## Pb2InO3F (P4/nmm)
SevenNet-0 (machine-learned potential) results
volume: 17 Å3/atom

## 3R-LaCuO2, ε_[11-20] = +3%, uniaxial
DFT-PBEsol results
volume: 18 Å3/atom
observed: unstrained LaCuO2 (R-3m): volume 18.10 Å³/atom (diffraction)

## Y3O4Br (P4/mmm)
DD-r2SCANH results
calculated smallest valence-to-conduction band gap at the same k-point: 4.353 eV

## Al4N3P (Cm)
DFT (LDA) results
longitudinal sound speed in the polycrystalline material: 9.365 km/s
polycrystalline transverse sound velocity: 5.150 km/s
ΘD (elastic): 739.0 K

## Rb2NaAgTiS4 (C222), on the lattice of Rb2NaAgTiSe4
DFT-HSE06 results
calculated smallest valence-to-conduction band gap at the same k-point: 2.941 eV

## Y4NiCu3 (P4/mmm)
PET-OMat-S (machine-learned potential) results
remark: without LO-TO splitting
highest phonon wavenumber at q = 0 (without LO–TO splitting): 165 cm-1

## ordered LiTa0.5Nb0.5Se3 (R3)
SCAN+rVV10 results
remark: doubtful: the cell isn't fully relaxed
me*: 0.54 m_e

## InGa2AlP4 (P3m1)
GW (G0W0@HSE06) results
calculated VBM–CBM gap: 2.2 eV

## ordered InAs0.4Sb0.6 (Imm2)
BEEF-vdW results
remark: without LO-TO splitting
highest phonon wavenumber at q = 0 (without LO–TO splitting): 194 cm-1

## ordered CuIn0.5Ga0.5Te2 (I-4)
MS0 results
volume: 28 Å3/atom

## Ni6Zn2C (Fm-3m)
DFT-PBEsol results
remark: doubtful
intrinsic resistivity at 300 K: 13 uOhm cm

## SO2 (P2_1), external pressure of 1.5 GPa
r2SCAN+D3(BJ) results
volume: 16 Å3/atom
observed: SO2 (Aea2) at ambient pressure: volume 18.45 Å³/atom (143 K, diffraction)